formula	space group	functional	calculated least direct gap [eV]	observed
TeO2	Pnma	hybrid DFT (HSE06)	4.38	TeO2 (alpha-TeO2 (paratellurite), P41212): smallest direct gap 3.79 eV (powder, diffuse reflectance spectroscopy)